Computed values

When ilmenite-type ZnSiO3 [R-3] (-1.5% uniaxial strain along [1-100]) is calculated with rigid-ion Morse (force field), the cell volume per atom is 9 Å^3/atom. Experimentally, unstrained ZnSiO3 (C2/c) has a volume of 11.05 Å³/atom (diffraction).

When HfTi3O8 [C2/m] (+1.5% uniaxial strain along [001]) is calculated with DFT (PBE) (remark: doubtful), the electron band mass is 0.97 m_e.

When C5Si [P3m1] (-1.5% biaxial strain in the (0001) plane) is calculated with DFT (PBE), the electron band mass is 0.42 m_e.

We ran GFN1-xTB (tight binding) on fluorite-type CoSi2 [Fm-3m] (-2.25% biaxial strain in the (111) plane) and found that its cell volume per atom is 13 Å^3/atom. In experiments on unstrained CoSi2 (Fm-3m), the volume is 12.87 Å³/atom (diffraction).

We ran revPBE on BaCuSnSe4 [I4mm] and found that its density of states within about 0.2 eV of the Fermi energy is 0.728 states/eV per atom.

We ran DFT (PBE) on Y2TaNbO8 [P2] (+3% uniaxial strain along [010], other dimensions held) and found that its mean nearest-neighbour distance is 1.989 Å, its minimum first-shell coordination distance d_min of Nb is 1.868 Å and its maximum first-shell Nb–neighbour separation r_max is 2.005 Å.

When tetragonal lead(II) titanate is calculated with DFT (PBE) (remark: without LO-TO splitting), the top zone-centre optical mode is 755 cm-1. In experiments on it, the highest zone-centre phonon is 626.8 cm⁻¹ (tetragonal perovskite, ceramic, 300 K, unpolarised Raman).

We ran PBE+U on AgFeCrF6 [P42nm] and found that its net magnetization is 0.8 μB/atom.